* TiO2 (space group P3221), +1.6% biaxial strain in the (0001) plane, other dimensions held: DFT (PBE) (remark: without LO-TO splitting) highest zone-center phonon 922 cm⁻¹; vs observed: unstrained TiO2 (rutile, P42/mnm): highest zone-centre phonon 826 cm⁻¹ (Raman-active B2g mode)
* ordered GaSe0.5S0.5, freestanding sheet: CHGNet 0.3.0 (machine-learned potential) (remark: without LO-TO splitting) highest zone-center phonon 243 cm⁻¹
* ZnSnCl6, freestanding sheet: CHGNet 0.3.0 (machine-learned potential) (remark: without LO-TO splitting) highest zone-center phonon 272 cm⁻¹
* CaC2-type strontium acetylide: PET-OMat-S (machine-learned potential) (remark: without LO-TO splitting) highest zone-center phonon 1851 cm⁻¹; vs observed: highest zone-centre phonon 1852 cm⁻¹ (Raman)